Fe5Pd6Ge (iron palladium germanide) [Immm] | r2SCAN meta-GGA | density of states within about 0.4 eV of the Fermi level: 0.627 states/eV per atom | spin polarisation near the Fermi level: -60.56 % | largest spin moment on one atom: 3.237 μB
Al5Ga3N8 (aluminum gallium nitride) [C222], [100] axis strained uniaxially by +1.5% | HSE06 hybrid DFT | mean electron mass: 0.33 electron masses
K2TiN2 (potassium titanium nitride) [P-3m1], biaxially strained by -1.2% in the (0001) plane | PET-OMat-S (machine-learned potential) | energy relative to the unstrained cell: 3.049 meV/atom | mean in-plane stress, positive in tension: -2.186 GPa
B2 TiRu | SCAN+rVV10 | volume: 14 Å³ per atom [experiment: volume 14.42 Å³/atom (diffraction)]
Ni5PdSi3 (nickel palladium silicide) [Amm2] | DFT (PBEsol) | density of states within about 0.2 eV of the Fermi level: 0.303 states/eV per atom
CrCo2NiN (chromium cobalt nickel nitride) [P4/mmm] | DFT (PBEsol) (remark: without LO-TO splitting) | top optical phonon: 684 cm⁻¹
RuCo3Si8 (ruthenium cobalt silicide) [Cmmm], pressure: 8 GPa | r2SCAN meta-GGA | lattice constant a: 7.480 Å | lattice constant b: 10.85 Å | lattice constant c: 3.727 Å | density: 5.516 g/cm³ | mean distance to the nearest neighbour: 2.276 Å | shortest distance from Ru to its first shell of neighbours: 2.384 Å
Ti2Ni3Si4 (titanium nickel silicide) [P-3m1] | r2SCAN meta-GGA | energy of formation: -0.4 eV per atom
Ca3AsClBr2 [P4/mmm] | DFT (PBEsol) | bulk modulus: 39 GPa
C22H18N4O6S2 [P21/c], [100] axis strained uniaxially by +0.5% | HSE06+D3 | lattice constant a: 14.11 Å | lattice constant b: 5.122 Å | lattice constant c: 17.09 Å | density: 1.604 g/cm³ | mean distance to the nearest neighbour: 1.198 Å | shortest distance from O to its first shell of neighbours: 1.221 Å [experiment: C22H18N4O6S2 (P21/c): a = 14.149 Å (single crystal, 123 K, single-crystal X-ray diffraction, on the paper's own axes)]
h-BN | GW (G0W0@PBE) | calculated smallest direct gap: 5.127 eV [experiment: BN (hexagonal (h-BN), P63/mmc): smallest direct gap 6.4 eV (film, 300 K, photocurrent spectroscopy)]
15R-ZnS [R3m], biaxially strained by +4.5% in the (0001) plane | PET-MAD-S 1.6 (machine-learned potential) | volume: 21 Å³ per atom [experiment: unstrained ZnS (15-layer polytype, R3m): volume 19.85 Å³/atom (diffraction)]
V2SnPt2Se10 [Cm] | PBEsol+DMFT | largest lasting moment of a d shell in the paramagnet: 1.498 μB | largest instantaneous moment of a d shell: 2.229 μB | mass enhancement of the quasiparticles: 2.159
TiAlN2 [Cm] | DFT (PBEsol) | volume: 10 Å³ per atom
Zr-In-Ga-Sn compound Zr8In4GaSn3 [I4/mmm] | vdW-DF3-opt2 (remark: doubtful: it includes the strain energy of another functional's geometry) | energy of formation: -0.4 eV per atom
Li3NbS2Se2 [Cmm2], biaxially strained by +1.6% in the (100) plane | r2SCAN meta-GGA | volume: 30 Å³ per atom
Fe-Co-Pt compound Fe3Co3Pt4 [P3m1] | r2SCAN meta-GGA | calculated band gap: 0.0 eV
AgZn2GaS4 (silver zinc gallium sulfide) [C2] | r2SCAN meta-GGA | volume: 20 Å³ per atom
Cd6S5Te [R3], pressure: 4.5 GPa | PET-MAD-S 1.6+D3(BJ) (machine-learned potential) | volume: 25 Å³ per atom
W2N3 (tungsten nitride) [P63/mmc], [0001] axis strained uniaxially by +1.2% | DFT-LDA | density of states within about 0.2 eV of the Fermi level: 0.425 states/eV per atom
Y2P (yttrium phosphide) [P4/nmm] | SCAN | calculated band gap: 0.0 eV
V-Co-Al compound VCo5Al2 [R-3m] | BEEF-vdW (remark: doubtful: the run may have ended in a false, metastable or unconverged electronic or spin state) | net moment: 0.1 μB per atom
Fe-Pd-Au compound FePd6Au [P4/mmm] | optB86b-vdW | net moment: 0.6 μB per atom
ZrSi4C3Ge2 [Imm2] | LAK | density of states within about 0.2 eV of the Fermi level: 0.225 states/eV per atom